B1 InP by r2SCAN+SOC => c44 34.50 GPa
BaInO2I in Cmcm by PBE+D4 (remark: without LO-TO splitting) => highest phonon wavenumber at q = 0 (without LO–TO splitting) 527 cm^-1
Zr2TiNbC2Si2 in #25, (010) plane strained biaxially by +1.6%, remaining dimensions unchanged by r2SCAN => theoretical band gap 0.0 eV
tetragonal HfO2, at 2 GPa by HSE06 => theoretical band gap 6.2 eV [experimental value: HfO2 (phase not stated) at ambient pressure: band gap = 5.68 eV (approximate value)]
Pb2CuTeO6 in #225 by r2SCAN+rVV10 => theoretical band gap 0.0 eV
As2Pd in I4/mmm by vdW-DF-C09 => theoretical band gap 0.0 eV
ordered InP0.5As0.5 in #160, (0001)-plane biaxial strain: +2.4% by r2SCAN+rVV10 (remark: doubtful: it includes the strain energy of another functional's geometry) => energy relative to the unstrained structure 26.75 meV atom⁻¹
RhCoCuNi in #8 by AM05 => DOS within ~0.4 eV of EF 1.336 states/eV per atom, spin polarization near the Fermi level -46.78 %, maximum local spin moment 1.851 μ_B
WMoSe2Te2 in #11 by PBE+D3(BJ) => enthalpy of formation -0.3 eV atom⁻¹
NbTi2VSi4 in #25 by LAK (remark: doubtful: it includes the strain energy of another functional's geometry) => enthalpy of formation -0.3 eV atom⁻¹
Ag2TaNbO6 in R-3, +2% uniaxial strain along [0001], other dimensions held by optB88-vdW => average electron effective mass 0.46 m₀
WO3 in #221, (110)-plane biaxial strain: +1% by PBE (remark: without LO-TO splitting) => highest phonon wavenumber at q = 0 (without LO–TO splitting) 570 cm^-1
Cd5HgSe6 in #8, +1.2% [100] uniaxial strain by Stillinger-Weber (force field) => energy relative to the unstrained structure 0.916 meV atom⁻¹, tension-positive uniaxial stress 0.884 GPa
VMoS2Se2 in #187, at 4.5 GPa by LDA => theoretical band gap 0.0 eV
CdHgZn2S4 in #156 by SevenNet-0 (machine-learned potential) (remark: without LO-TO splitting) => highest phonon wavenumber at q = 0 (without LO–TO splitting) 297 cm^-1
pyrochlore Lu2Ti2O7 in #227 by PBEsol => volume 11 A^3/atom
BaCaTiSnO6 in I-4, on the lattice of BaSrTiSnO6 by PBEsol => nearest-neighbor distance averaged over all atoms 2.111 Å, average Ca-site bond length (12 nearest neighbors) 2.841 Å
HfSnO4 in #65, +0.5% [001] uniaxial strain by PBE => lowest optical phonon frequency at Γ (imaginary shown as negative) 116.3 cm^-1
WSe3 in #191 by SevenNet-l3i5 (machine-learned potential) => E − E(P4/ncc) 209.7 meV atom⁻¹
ordered Mg0.375Zn0.625O in #156, P3m1 ordering, 25% unlike pairs by r2SCAN (remark: doubtful: it includes the strain energy of another functional's geometry) => enthalpy of formation -2.1 eV atom⁻¹
BaSrHf2O6 in #123, -1% [110] uniaxial strain by PBE (remark: doubtful: the cells may differ in a second way, such as a distortion that only some of them made, so their differences needn't come from the stated change) => direction-averaged hole mass mh (harmonic mean) 1.263 m₀, energy relative to the unstrained structure -1.716 meV atom⁻¹, tension-positive uniaxial stress -1.031 GPa
Cr2TiS4 in #12, -2% [001] uniaxial strain by PBEsol => volume 16 A^3/atom
Ca4ScFe in #62 by PBE => enthalpy of formation 0.1 eV atom⁻¹
GaB2N3 in #42 by rVV10 => theoretical lowest direct bandgap 3.548 eV
Ti2Mn6AgO13 in #148 by PBE+U => lattice parameter along the a axis 7.867 Å, unit-cell edge length c 14.41 Å
SmYCo17 in #160 by PBE => enthalpy of formation -0.1 eV atom⁻¹
ordered Cd0.5Mg0.5Te in #156 by MACE-MPA-0 (machine-learned potential) => enthalpy of formation -0.7 eV atom⁻¹
fluorite-type NiSi2, +1.5% [001] uniaxial strain by LDA => volume 13 A^3/atom [experimental value: unstrained NiSi2 (Fm-3m): volume = 13.17 Å³/atom (diffraction)]
Mg2ZnSe2Te in #71 by PET-OMat-S (machine-learned potential) => volume 22 A^3/atom
Ni5Ga3 in Cmmm, +1% uniaxial strain along [100] by PET-OMat-S (machine-learned potential) => volume 12 A^3/atom [experimental value: unstrained Ni5Ga3 (Cmmm): volume = 11.92 Å³/atom (diffraction)]
1T-HfSe2, under +1.5% shear between [11-20] and [0001] by r2SCAN+rVV10 => energy relative to the unstrained structure 0.201 meV atom⁻¹, tangential stress 0.171 GPa
Ga2AlSb3 in #44, +3% axial strain along [100] at fixed cross-section by PBE => lowest optical phonon frequency at Γ (imaginary shown as negative) 55.81 cm^-1